Simulation summary

When SbBrF2 [P21/c] is calculated with r2SCAN+D4, the atomic volume is 21.8 A^3/atom.
When ZnBe7O8 [P-42m] is calculated with r²SCAN, the atomic volume is 7.4 A^3/atom.
We ran r²SCAN on TiTa3 [Pm-3n] and found that its atomic volume is 18.0 A^3/atom.
When MgPa2O6 [C2/c] is calculated with r2SCAN0, the atomic volume is 12.3 A^3/atom.
When Sn4O7 [P2_1/c] is calculated with r²SCAN, the atomic volume is 13.3 A^3/atom.
When NiSc4N3 [P4mm] is calculated with DFT-LDA, the atomic volume is 11.9 A^3/atom.
In experiments on NiS (R3m), the volume is 13.96 Å³/atom (diffraction). We ran r²SCAN on NiS [P2_13] and found that its atomic volume is 15.2 A^3/atom.
Experimentally, SnO (P4/nmm) has a volume of 17.48 Å³/atom (diffraction). We ran r2SCAN+rVV10 on SnO [R3] and found that its atomic volume is 18.2 A^3/atom.